{"formula": "LuPO4", "sg": "Cmcm", "xc": "r2SCAN, of the electrons alone, at long wavelengths", "birefringence": 0.077, "refractive index": 1.777, "experiment": "LuPO4 (I41/amd): refractive index 1.675 (at 589 nm, in the basal plane)"}
{"formula": "hexagonal In2PS", "sg": "P-6m2, No. 187", "xc": "DFT-r2SCAN", "net magnetic moment [μB/atom]": 0.0}
{"formula": "monoclinic Be3V2O8", "sg": "C2, No. 5", "xc": "HSEsol", "net magnetic moment [μB/atom]": 0.0}
{"formula": "rhombohedral TiMn20Si7", "sg": "R-3, No. 148", "case": "double counting: fixed, bands: r2scan, kelvin: 600", "xc": "r2SCAN+DMFT at 600 K with a fixed double counting", "remark": "with mostly assumed scattering", "paramagnet's electronic thermal conductivity at 600 K by DMFT [W/(m K)]": 14.3}
{"formula": "orthorhombic Na6LaSb3", "sg": "Immm, No. 71", "xc": "DFT-HSE06", "volume [Å³/atom]": 29}
{"formula": "monoclinic Lu2O2(O2)", "sg": "P2_1/c, No. 14", "xc": "DFT-r2SCAN", "bulk modulus [GPa]": 171}
{"formula": "tetragonal CuCo2O4", "sg": "I4_1/amd, No. 141", "xc": "DFT-HSE06", "strongest infrared line in HSE06 [cm⁻¹]": 657, "strength of the strongest infrared line in HSE06 [km/mol per formula unit]": 1317, "strength per volume of all the infrared lines in HSE06 [km/mol per Å³]": 54.99, "share of the strongest infrared line in the strength of all, in HSE06 [%]": 37, "highest vibration at Γ, without the longitudinal shift, in HSE06 [cm⁻¹]": 738, "experiment": "CuCo2O4 (alloy, Fd-3m): highest zone-centre phonon 681 cm⁻¹ (Raman at room temperature)"}
{"formula": "cubic TaVRe2 (211) surface", "sg": "Fm-3m, No. 225", "xc": "DFT-r2SCAN", "work function [eV]": 4.2}
{"formula": "orthorhombic LiMgNbO4", "sg": "Imma, No. 74", "xc": "r2SCANh, of the electrons alone, at long wavelengths", "birefringence": 0.361, "refractive index": 1.886}
{"formula": "monoclinic Lu4HfGe2O12", "sg": "Cm, No. 8", "xc": "DFT-HSE06", "calculated least direct gap [eV]": 5.97, "calculated band gap with spin-orbit coupling [eV]": 5.87, "density [g/cm³]": 8.98, "energy above competing phases [meV/atom]": -9}
{"formula": "monoclinic HgCd3In2As2S4", "sg": "Pm, No. 6", "xc": "DFT-HSE06", "net magnetic moment [μB/atom]": 0.0}
{"formula": "Ba7HfTi6O21", "sg": "R3", "xc": "DFT-r2SCAN", "shear modulus [GPa]": 64, "Young's modulus [GPa]": 164}
{"formula": "triclinic CsLiBe2I3Cl3", "sg": "P1, No. 1", "xc": "G0W0@r2SCAN", "least direct gap by G0W0 from r2SCAN [eV]": 6.89, "excess of the least direct gap over the band gap by G0W0 from r2SCAN [eV]": 0.00}
{"formula": "tetragonal PrCr2Si2C", "sg": "P4/mmm, No. 123", "xc": "DFT-PBEsol", "formation energy [eV/atom]": -0.5}
{"formula": "tetragonal Cu3Zn2Ga", "sg": "P4/mmm, No. 123", "xc": "DFT-PBEsol", "net magnetic moment [μB/atom]": 0.0}
{"formula": "tetragonal Zn4SbTe2I", "sg": "I-42m, No. 121", "case": "temperature: 900, bands: hse06, carriers: electrons, doping: 19", "xc": "r2SCAN's bands fitted to HSE06's (with spin-orbit coupling)", "band gap of the bands used, in HSE06 with spin-orbit coupling [eV]": 1.84}
{"formula": "triclinic Sc7Ti4N12", "sg": "P1, No. 1", "xc": "DFT-r2SCAN", "shear modulus [GPa]": 156, "Young's modulus [GPa]": 375}
{"formula": "tetragonal Li2AcAlS4", "sg": "I-42m, No. 121", "xc": "time-dependent LDA", "main peak of electron energy loss by TDDFT [eV]": 19.1}
{"formula": "hexagonal Ru2TiGe", "sg": "P6_3/mmc, No. 194", "xc": "DFT-r2SCAN", "formation energy [eV/atom]": -0.3}
{"formula": "La3In5O12", "sg": "Ia-3d", "case": "wavelength: 213, thickness: 1200, diameter: 40, bias: 3, gap: HSE06, bands: semilocal, shift: 0.72", "xc": "AMSET (on r2SCAN's bands)", "remark": "with an input set by hand", "mobility of electrons in the photodiode [cm²/(V s)]": 100.3, "mobility of holes in the photodiode [cm²/(V s)]": 2.8}
{"formula": "BiSc2O2", "sg": "I4/mmm", "xc": "DFT-PBEsol", "phonon-limited resistivity at 300 K [μΩ cm]": 35}
{"formula": "tetragonal ThOTe", "sg": "P4/nmm, No. 129", "xc": "r2SCAN+rVV10", "bulk modulus [GPa]": 86}
{"formula": "tetragonal HfZr2TiHg4", "sg": "P4/mmm, No. 123", "xc": "DFT-PBEsol", "net magnetic moment [μB/atom]": 0.0}
{"formula": "trigonal CaSiTeO6 (10-12) surface", "sg": "P-31c, No. 163", "xc": "DFT-r2SCAN", "ionization energy [eV]": 6.4}